First-principles data

With HSE06, we obtain for Pb₂ZnMgAs₄ in I4̄ (+2.4% uniaxial strain along [100]) an atomic volume of 28 Å³ per atom.
Calculations on InTl₃H₄S₄ in P1 with rVV10 yield a crystal density of 5.020 g cm⁻³, an average nearest-neighbor distance of 1.977 Å, a lattice parameter a of 4.037 Å, a b of 7.003 Å, a c of 10.76 Å and a mean bond length at the In site for 4-fold coordination of 2.617 Å.
Calculations on In₂Au₂Sb in P3̄m1 with LDA yield an E_f of -0.1 eV atom⁻¹.
Calculations on corundum-type titanium(III) oxide in R3̄c with PBEsol+DMFT yield a maximum PM-phase persistent d-shell moment of 0.166 Bohr magnetons, a highest instantaneous on-site magnetic moment of the d electrons of 1.329 Bohr magnetons and a ratio of the quasiparticle effective mass to the band mass of 1.352.
Calculations on CsAlF4 in P4/mmm with PET-MAD-S 1.6 (machine-learned potential) yield a wavenumber of the lowest-lying optical phonon at the Brillouin zone centre (negative if imaginary) of 79.46 cm⁻¹.
When unstrained ZnS (4-layer polytype, P63mc) is measured, the volume is 19.81 Å³/atom (diffraction). With HSE06, we obtain for ZnS (zinc sulfide) in P3m1 (-1.5% biaxial strain in the (10-10) plane) an atomic volume of 20 Å³ per atom.
Calculations on Ag₄Y₃LaTe₈ in P1 with HSE06 yield an E_f of -1.1 eV atom⁻¹.
Calculations on Zn₃Pt in P4/mmm with optB86b-vdW yield a density of electronic states g(E) within roughly 0.4 eV on either side of the Fermi level of 0.277 states/eV per atom.
Calculations on MgBe2HgTe4 in P-42m with DD-RSH-CAM yield a computed energy band gap of 1.9 eV.
With HSE06, we obtain for Ti3MoCo2 in Fmm2 a density of electronic states g(E) within roughly 0.2 eV on either side of the Fermi level of 0.865 states/eV per atom.
With HSE06, we obtain for Zn2PbO4 in Fd-3m a computed energy band gap of 1.1 eV.
Calculations on TlRb₂AsO₄ in Imm2 with r2SCAN (remark: without LO-TO splitting) yield a highest optical phonon frequency at Γ of 806 cm⁻¹.